Y4FeSb in C2/c
functional: r2SCAN
n(Sb 5p) per atom summed over filled states: 3.9
occupied Sb 5p band center relative to the Fermi level: -3.13 eV

C12H15ClN2O5 in P-1
functional: r2SCAN+rVV10
hole effective mass at 6° from [011]: 3.8 m0
m_h* (7° from a): 6.6 m0

C17H11N5O2 in P-1
functional: r2SCAN+rVV10
electron effective mass m* along a direction tilted 9° from the reciprocal axis b*: 3.0 m0
m_e* (2° from [100]): 5.6 m0
effective electron mass at 5° to the ab-plane normal: 31 m0

TiV2B6 in P6/mmm
functional: r2SCAN
formation enthalpy: -0.88 eV atom⁻¹

Pr2MgGe2 in P4/mbm
functional: r2SCAN
bare Drude plasma energy: 2.49 eV
lowest bare plasma energy over all polarisations: 2.25 eV
ħω of the lowest plasmon: 13.92 eV
solar absorptance α_s (opaque): 53 %
fraction of daylight transmitted by a 10-nm-thick film: 23 %
spectral width of the hyperbolic regime: 0.00 eV

Mg3Ru3Ga2B in P-62m
functional: r2SCAN
V_zz at the B nucleus: -0.07 ×10²¹ V/m²
asymmetry parameter η of the B EFG tensor: 0.00
unsigned quadrupole coupling constant (QCC) of B: 0.071 MHz
highest-frequency B NQR line: 0.036 MHz

AuZn3 in Pmmn
functional: r2SCAN
density of states at the Fermi level with spin-orbit coupling: 0.21 per eV per atom

Ca2Zn2In in C2/m
functional: r2SCAN
V_zz at the In nucleus: 9.37 ×10²¹ V/m²
asymmetry parameter η of the In EFG tensor: 0.60
unsigned quadrupole coupling constant (QCC) of In: 175 MHz
highest-frequency In NQR line: 28.3 MHz

Ni4Ag2Si7 in C2/m
functional: r2SCAN
elastic constant C44: 84.9 GPa
elastic constant C55: 76.6 GPa
elastic constant C66: 52.7 GPa
elastic constant C15: -10.9 GPa
elastic constant C25: -21.4 GPa
elastic constant C35: 18.1 GPa

SrScAg2 in P4/mmm
functional: r2SCAN
λ at the reflectance dip: 620 nm
reflectance at the dip minimum: 43 %

Mg2AuIn8 in P4/mmm
functional: r2SCAN
remark: elastically unstable
volumetric mass density: 7.25 g/cm³

TiTc4Al in Cmmm
functional: r2SCAN
PDOS(E_F) of titanium 3d orbitals per eV per atom of Ti: 0.29
PDOS(E_F) of technetium 4d orbitals per eV per atom of Tc: 0.42
PDOS(E_F) of aluminum 3p orbitals per eV per atom of Al: 0.12

Sr2RuRhSi2 in P-4m2
functional: r2SCAN
colour parameter L*: 66
a* (CIELAB colour): 8
color parameter b*: 2
C*: 8

ScAu2Ga in P63/mmc
functional: r2SCAN
V_zz at the Sc nucleus: -1.83 ×10²¹ V/m²
asymmetry parameter η of the Sc EFG tensor: 0.00
unsigned quadrupole coupling constant (QCC) of Sc: 9.73 MHz
highest-frequency Sc NQR line: 2.08 MHz
V_zz at the Ga nucleus: 10.3 ×10²¹ V/m²
asymmetry parameter η of the Ga EFG tensor: 0.00

Bi25O38 in P1
functional: r2SCAN
Bader volume averaged over Bi sites: 21.0 Å^3
Bader volume averaged over O sites: 14.9 Å^3

Ta2RhS6 in C2/m
functional: r2SCAN+rVV10
K_0: 50 GPa

Hf3Cu2Ge3 in Cmcm
functional: r2SCAN
bulk resistivity times mean free path along the axis where the product is largest: 22.5 ×10⁻¹⁶ Ω m²

C28H32CdO9 in C2
functional: r2SCAN+rVV10
b-axis hole mass m_h,b: 32 m0

RbBa2VF8 in P2/m
functional: r2SCAN+U
formation enthalpy: -3.63 eV atom⁻¹

C6H6I2N2O in P-1
functional: r2SCAN+rVV10
m_h* along c: 1.7 m0
hole effective mass at 15° from the normal to the bc plane: 49 m0

Co2FeSe4 in C2/m
functional: r2SCAN
formation enthalpy: -0.30 eV atom⁻¹

Na3RuCl7 in Cm
functional: r2SCAN+rVV10
V_zz at the Ru nucleus: 19.9 ×10²¹ V/m²
asymmetry parameter η of the Ru EFG tensor: 0.23
unsigned quadrupole coupling constant (QCC) of Ru: 222 MHz
highest-frequency Ru NQR line: 65.9 MHz

MgCu5Al7 in Imm2
functional: r2SCAN
abs. cross section per particle volume (small sphere in water, 400–700 nm): 7.8 μm²/μm³
abs. cross section per particle volume (small sphere in water, 700–1350 nm): 3.1 μm²/μm³

In2O3 in C2/m
functional: r2SCAN shifted to the HSE06 gap
long-wavelength refractive index: 2.01
electronic part of the relative permittivity (ε_el): 4.05
index of refraction at 589 nm: 2.09
long-wavelength refractive-index anisotropy: 0.022
birefringence at 589 nm: 0.010
lowest photon energy with direct absorption coefficient α_dir ≥ 1 μm⁻¹: 2.67 eV
lab value: In2O3 (Ia-3): refractive index = 1.9985 (minimum-deviation prism), electronic permittivity = 4.5

SrCuIn in C2/m
functional: r2SCAN
colour parameter L*: 80
a* (CIELAB colour): 4
color parameter b*: 5
C*: 6

CaLaPuO6 in P-31c
functional: r2SCAN
V/N: 15.6 Å^3/atom

C10H15Cl in P-1
functional: r2SCAN+rVV10 shifted to the HSE06 gap
index of refraction at 10° to the b-axis for a wavelength of 589 nm: 1.66
n(589 nm) at 27° from c: 1.66
refractive index for 589 nm light polarised at an angle of 33° to the a-axis: 1.72

SnTeI6 in C2/m
functional: r2SCAN+rVV10
n(I 5p) per atom summed over filled states: 5.2
occupied I 5p band center relative to the Fermi level: -2.25 eV

VIr in Cmcm
functional: r2SCAN
V/N: 13.7 Å^3/atom
lab value: VIr (P4/mmm): volume = 14.00 Å³/atom (diffraction)

defect chalcopyrite CdIn2Se4
functional: r2SCAN+rVV10
normalized first moment of the occupied Se 4p projected density of states about the VBM: -1.99 eV

Ir2ZnIn4 in R-3m
functional: r2SCAN
abs. cross section per particle volume (small sphere in water, 400–700 nm): 20 μm²/μm³
abs. cross section per particle volume (small sphere in water, 700–1350 nm): 6.0 μm²/μm³

CrCo14Ni in P4/mmm
functional: r2SCAN
smallest cobalt–cobalt separation d_min: 2.47 angstrom
NN Co–Ni separation: 2.49 angstrom
NN Cr–Co separation: 2.49 angstrom